- CrSeBr in I41md: DFT-HSE06 calculated band gap 2.0 eV
- ThPoO4 in P4/mmm: DFT-HSE06 calculated band gap 2.0 eV
- Zn2Al3Sb3Se2 in Imm2: r2SCAN+rVV10 calculated band gap 1.2 eV
- VYBa2O6 in Fm-3m: DFT-HSE06 calculated band gap 2.8 eV
- YAG (Al5Y3O12) in Ia-3d: DFT-HSE06 calculated band gap 6.2 eV; vs measured: band gap = 6.6 eV (garnet)
- PbPdRhSc in I-4m2: DFT-PBEsol calculated band gap 0.0 eV
- BeMgF4 in I-4: DFT-r2SCAN calculated band gap 7.9 eV
- cubic ZrBaO3 in Pm-3m: DFT-r2SCAN calculated band gap 3.7 eV; vs measured: band gap = 5.0 eV (perovskite, powder, optical spectroscopy)
- orthorhombic SnSrO3 in Pnma: DFT-r2SCAN calculated band gap 2.6 eV; vs measured: optical gap = 4.06 eV (perovskite)
- krauskopfite (BaSi2O4(OH)2·2H2O): DFT-HSE06 calculated band gap 7.0 eV
- InSbCl6 in R3: r2SCAN+rVV10 calculated band gap 3.5 eV
- h-BN in P63/mmc: DFT-HSE06 calculated band gap 5.5 eV; vs measured: band gap = 5.9 eV (h-BN, approximate)